Simulation summary

Crystal & Symmetry & Case & Functional & Result & observed \\
\hline
cubic NiGeSe & P2$_{1}$3 & - & PBE & E$_{f}$ -0.3 eV/atom & - \\
tetragonal CsIO$_{4}$ & I4$_{1}$/a & - & DD-RSH-CAM with spin-orbit coupling & calculated VBM–CBM gap 8.0 eV & - \\
tetragonal CaB$_{2}$H$_{8}$ & P$\bar{4}$n2 & - & HSE06 & calculated minimum vertical gap between the valence and conduction bands 7.24 eV; ρ 0.92 g cm⁻³; decomposition energy (negative if stable) 24 meV/atom & CaB2H8 (phase not stated): density = 1.069 g/cm³ \\
silica sodalite (SiO$_{2}$) & - & - & PET-MAD, harmonic (on a structure that the potential relaxed and DFT didn't) & frequency of the softest zone-centre optic mode with a machine-learning interatomic potential (negative when imaginary) -63 cm⁻¹; MLIP highest zone-center phonon frequency without the non-analytical correction 1185 cm⁻¹; phonon ω$_{min}$ over cell-doubling q (ML potential, < 0 if imaginary) -47 cm⁻¹; most negative phonon frequency (MLIP, 0 if no imaginary modes) -63 cm⁻¹; phonon ω$_{max}$ (MLIP) 1219 cm⁻¹ & SiO2 (rutile (stishovite), P42/mnm): highest zone-centre phonon = 967 cm⁻¹ (Raman scattering) \\
rhombohedral Sr$_{2}$BC$_{3}$N$_{3}$ & R3m & - & r2SCAN & ρ 2.94 g cm⁻³; decomposition energy (negative if stable) 473 meV/atom; atomisation energy per atom 5.61 eV/atom & - \\
trigonal InAgTe$_{2}$ & P$\bar{3}$m1 & - & r2SCAN & ρ 7.17 g cm⁻³; decomposition energy (negative if stable) 155 meV/atom; atomisation energy per atom 2.67 eV/atom; electronic DOS g(E$_{F}$) 0.32 per eV per atom & InAgTe2 (I-42d): cohesive energy = 2.68 eV per atom (mass spectrometry); InAgTe2 (chalcopyrite, I-42d): density = 6.12 g/cm³ (X-ray) \\
orthorhombic BeEuCaO$_{3}$ & Ama2 & - & the learned potential PET-OMATPES, at its own relaxed structure and not DFT's & volume V after geometry optimisation with a machine-learned force field 12.72 Å³ per atom; MLFF-predicted E$_{form}$ after MLFF relaxation -2.954 eV/atom; MLIP energy above competing phases (MLIP-relaxed structures) 138 meV/atom & - \\
tetragonal TiMgN$_{2}$ & I4$_{1}$/amd & spin-unpolarized & r2SCAN & V/N 10 Å³ per atom & - \\
fluorite CdF$_{2}$ & - & - & r²SCAN0 & E$_{f}$ -2.6 eV/atom & formation enthalpy = -700.4 kJ/mol (298 K, fluorine bomb calorimetry) \\
Li3VS4 & P-43m & - & PBE & ρ 1.56 g cm⁻³; atomisation energy per atom 3.94 eV/atom & - \\
hexagonal ScLiRb$_{2}$F$_{6}$ & P6$_{3}$mc & - & r2SCAN & V/N 15 Å³ per atom & - \\
monoclinic AlGa$_{2}$Te$_{3}$ & Cm & - & r²SCAN+rVV10 & V/N 31 Å³ per atom & - \\